First-principles data

## CdHg2STe2 (#156)
DFT-LDA results
volume: 30.3 Å^3/atom

## Na2TaNbO6 (#25), 2 + 2 superlattice
DFT (r2SCAN) results
volume: 12.4 Å^3/atom

## rutile (TiO2)
PET-OMat-S (machine-learned potential) results
volume: 10.7 Å^3/atom
experimental value: volume = 10.38 Å³/atom (diffraction)

## TaNbSeSTe2 (#156), 2 + 2 superlattice
rev-vdW-DF2 results
volume: 23.9 Å^3/atom

## α-Zr
PET-OMAD-S (machine-learned potential) results
volume: 22.5 Å^3/atom
experimental value: volume = 23.28 Å³/atom (diffraction)

## Hg2MgZnS4 (#156), 1 + 1 superlattice
DFT (PBEsol) results
volume: 23.1 Å^3/atom

## La2Y2SbBi3 (Pmm2), 2 + 2 superlattice
PET-OMAD-S+D3(BJ) (machine-learned potential) results
volume: 31.2 Å^3/atom

## TiVO4 (#30)
DFT (PBEsol) results
volume: 9.9 Å^3/atom

## TaNbAsP (#44), 1 + 1 superlattice
DFT (PBEsol) results
volume: 16.3 Å^3/atom

## SnGe3S2Te2 (#6)
DFT-LDA results
volume: 23.5 Å^3/atom

## MnSSe (#10)
rev-vdW-DF2 results
volume: 18.5 Å^3/atom

## HfZrSiGeO8 (#3), 2 + 2 superlattice
SevenNet-l3i5 (machine-learned potential) results
volume: 10.4 Å^3/atom

## BaAuBi (#194)
DFT (PBE) results
volume: 33.9 Å^3/atom
experimental value: volume = 31.84 Å³/atom (diffraction)

## Si3GeSn2 (#8)
DFT (PBEsol) results
volume: 24.6 Å^3/atom

## ordered ZnTe0.5S0.5 (#115)
DFT (PBE) results
volume: 24.6 Å^3/atom

## CuPt-type In0.5Ga0.5P
GFN1-xTB (tight binding) results
volume: 24.1 Å^3/atom